DFT results

1. MgZrO<sub>3</sub> (Cm): WC theoretical smallest direct gap 3.033 eV
2. ordered YTa<sub>0.5</sub>Nb<sub>0.5</sub>O<sub>4</sub> (C2), [010] axis strained uniaxially by -3%: r2SCAN meta-GGA theoretical smallest direct gap 4.362 eV
3. Ti<sub>2</sub>Si<sub>3</sub>C<sub>5</sub> (P3m1), pressurized to 8 GPa: DFT (PBEsol) theoretical smallest direct gap 1.201 eV
4. ordered In<sub>0.5</sub>Al<sub>0.5</sub>N (P3m1), [0001] axis strained uniaxially by +0.75%: HSE06@PBE theoretical smallest direct gap 2.016 eV; vs experimental value: In0.5Al0.5N (alloy, wurtzite, P63mc): optical gap = 2.56 eV (film, sputtered on sapphire, degenerate n-type 10^20-10^21 cm-3, Burstein-Moss shifted)
5. ordered Ga<sub>0.5</sub>Al<sub>0.5</sub>BN<sub>2</sub> (Cm), ε = +3% along [001], all other strain components zero: PBE0@PBE theoretical smallest direct gap 5.732 eV
6. K<sub>3</sub>Cl<sub>2</sub>I (P-6m2): optB88-vdW theoretical smallest direct gap 3.327 eV
7. ordered Ge<sub>0.625</sub>Si<sub>0.375</sub> (R3m), [0001] axis strained uniaxially by +1.5%: DFT (PBEsol) theoretical smallest direct gap 0.672 eV
8. ordered W<sub>0.5</sub>Mo<sub>0.5</sub>SeTe (P-6m2), (0001) in-plane biaxial strain of +1%, no out-of-plane cell relaxation: HSE06@PBE (remark: doubtful: the step to a band edge, which was taken from another method's bands, may not hold here) theoretical smallest direct gap 0.863 eV
9. ordered CsInBr<sub>1.5</sub>Cl<sub>1.5</sub> (Fmm2): HSE06@PBE theoretical smallest direct gap 2.151 eV
10. ordered W<sub>0.75</sub>Mo<sub>0.25</sub>SSe (Pmm2), -1% (010) biaxial strain: HSE06@PBE theoretical smallest direct gap 1.446 eV
11. SiSn (P63mc), started as P63mc (form 1): DFT (PBEsol) theoretical smallest direct gap 0.328 eV
12. HfTiSe4 (I41/amd): r2SCAN meta-GGA theoretical smallest direct gap 1.126 eV
13. InAl2BN4 (Cm), at 6 GPa: PBE0@PBE theoretical smallest direct gap 3.914 eV
14. zircon-type LuVO<sub>4</sub>: DFT (PBE) theoretical smallest direct gap 2.897 eV; vs experimental value: band gap = 3.79 eV (normal-incidence reflectance maximum)
15. ordered MgSe<sub>0.5</sub>Te<sub>0.5</sub> (R3m): HSE06 hybrid DFT theoretical smallest direct gap 2.603 eV
16. ordered In<sub>0.125</sub>Ga<sub>0.875</sub>S (P3m1): DFT-LDA theoretical smallest direct gap 1.200 eV
17. ordered Cd<sub>0.75</sub>Zn<sub>0.25</sub>Te (P-43m): B3LYP theoretical smallest direct gap 1.777 eV
18. MgCd4ZnTe6 (Cm): HSE06@PBE theoretical smallest direct gap 1.644 eV
19. InOF (Fddd), applied [100]–[010] shear of +2.25%: HSE06@PBE theoretical smallest direct gap 3.036 eV
20. SnSiC2 (R3m), +2.4% biaxial strain in the (0001) plane: GW (G0W0@PBEsol) theoretical smallest direct gap 2.902 eV
21. CaCl<sub>2</sub> (Fm-3m): GW (G0W0@PBE) theoretical smallest direct gap 7.924 eV; vs experimental value: CaCl2 (Pnnm): band gap = 10.5 eV (single crystal, XPS and quantum yield)
22. fergusonite LaNbO4 (C2/c), +1.5% biaxial strain in the (001) plane: optB88-vdW theoretical smallest direct gap 3.812 eV; vs experimental value: unstrained LaNbO4 (monoclinic fergusonite, C2/c): band gap = 4.35 eV (powder, UV-vis diffuse reflectance)
23. PbCd4S5 (C2/m): DFT-LDA theoretical smallest direct gap 1.366 eV
24. 33R-SiC (R3m), +0.8% uniaxial strain along [0001]: r2SCAN meta-GGA theoretical smallest direct gap 3.562 eV; vs experimental value: unstrained SiC (3C, F-43m): smallest direct gap = 6.0 eV (298 K)